First-principles data

bismuth(III) arsenate (BiAsO4) in I4_1/amd
functional: PBEsol
remark: doubtful: two programs disagree under PBEsol
calculated E_g (direct): 3.302 eV

CsVCl6 in C2/m
functional: GW (G0W0 from r2SCAN)
calculated E_g (direct): 3.185 eV

Ti2SnPtS8 in P3m1
functional: rev-vdW-DF2
remark: doubtful: the gap is so narrow that the bands may be crossed or inverted
calculated E_g (direct): 0.309 eV

Ga5As2Sb3 in I-4m2, +0.8% [110] uniaxial strain
functional: evGW0@r2SCAN
calculated E_g (direct): 0.925 eV

CuZnHgBSe4 in I-4, +0.5% [100] uniaxial strain
functional: PBEsol
calculated E_g (direct): 0.268 eV

NaIBr in Cm
functional: HSE06
calculated E_g (direct): 1.741 eV

Li2ZnSiS2Te2 in C2
functional: HSE12s
calculated E_g (direct): 2.700 eV
median of the optical transition energies: 6.368 eV

MgCd3Se2Te2 in P3m1
functional: HSE06
calculated E_g (direct): 1.362 eV

germanium(IV) fluoride (GeF4) in Fdd2
functional: r2SCAN+D3(BJ)
remark: doubtful: it relaxed to a cell whose proportions differ from the given one's by over 8%
calculated E_g (direct): 6.392 eV

Sr4SeTe3 in Cmmm
functional: DSH
calculated E_g (direct): 2.828 eV

Sr2Ca2MgCdP4 in Cm
functional: GW (G0W0 from HSE06)
calculated E_g (direct): 2.345 eV

C15H10O2 in P-1, at 4.5 GPa
functional: r2SCAN0
calculated E_g (direct): 2.856 eV

MgHgCdS3 in P3m1
functional: PBE0@PBE
calculated E_g (direct): 2.378 eV

bismuth(III) telluride (Bi2Te3) in P-3m1, biaxially strained by +2% in the (0001) plane
functional: LDA
calculated E_g (direct): 0.430 eV
measured: unstrained Bi2Te3 (R-3m): smallest direct gap = 0.18 eV

AgCuBi2O2S2 in P-4m2
functional: GW (G0W0 from r2SCAN)
calculated E_g (direct): 1.290 eV
median of the optical transition energies: 4.924 eV

chalcopyrite CuBSe2, P = 12 GPa
functional: MS-PBEl
calculated E_g (direct): 1.386 eV

CH7P7O4 in Pc, (100) in-plane biaxial strain of +2%, no out-of-plane cell relaxation
functional: rVV10
calculated E_g (direct): 1.397 eV

Sr2MgCl6 in C2/m
functional: LDA (VWN)
calculated E_g (direct): 4.039 eV

CH3Br in P2_1/c
functional: HSE06+D3(BJ)
calculated E_g (direct): 5.726 eV

sodium antimony disulfide (NaSbS2) in C2/c
functional: PBEsol
calculated E_g (direct): 0.495 eV
measured: NaSbS2 (alloy, Fm-3m): smallest direct gap = 2.0 eV (film, optical absorption)

Sn in Cmcm, +3% biaxial strain in the (001) plane, other dimensions held
functional: HSE06
calculated E_g (direct): 0.340 eV
strain energy per atom: 19.82 meV/atom
half-trace of the in-plane stress tensor (compression negative): 2.595 GPa
measured: unstrained Sn (α (gray tin), Fd-3m): band gap = 0.0 eV (zero-gap)

C6H6N4O2 in P-1, -3% biaxial strain in the (001) plane
functional: HISS
calculated E_g (direct): 4.724 eV
hole eff. mass (directional harmonic avg.): 4.724 m0

LaHfSbO6 in P312, +1% biaxial strain in the (11-20) plane, other dimensions held
functional: PBEsol0
calculated E_g (direct): 5.783 eV
median of the optical transition energies: 11.29 eV

BaPbTeO6 in P312
functional: DD-PBE0
calculated E_g (direct): 4.173 eV

zirconium titanate (ZrTiO4) in P-42_1m, +2% [001] uniaxial strain
functional: HSE06
calculated E_g (direct): 3.982 eV
hole eff. mass (directional harmonic avg.): 1.978 m0
measured: unstrained ZrTiO4 (alloy, Pbcn): band gap = 3.65 eV (diffuse reflectance at room temperature)

wurtzite zinc(II) oxide in P6_3mc, biaxially strained by -2.4% in the (10-10) plane
functional: rSCAN
calculated E_g (direct): 1.223 eV
measured: unstrained ZnO (P63mc): band gap = 3.37 eV (powder, 10 K, photoluminescence)

Ge3As2Sb in C2/m
functional: HSEsol
calculated E_g (direct): 0.550 eV

C3H5N5 in P2_1/c
functional: DD-RSH-CAM
calculated E_g (direct): 7.284 eV

2H delafossite cuprous aluminate, +1.6% [11-20] uniaxial strain
functional: r²SCAN
calculated E_g (direct): 2.861 eV

Sr2ZnH6 in I4/mmm
functional: HSE06
calculated E_g (direct): 3.656 eV

Na2CdGeO4 in I-4
functional: DD-RSH-CAM
calculated E_g (direct): 5.795 eV

mercury(II) cyanamide (HgCN2) in R-3m
functional: optB86b-vdW
calculated E_g (direct): 1.017 eV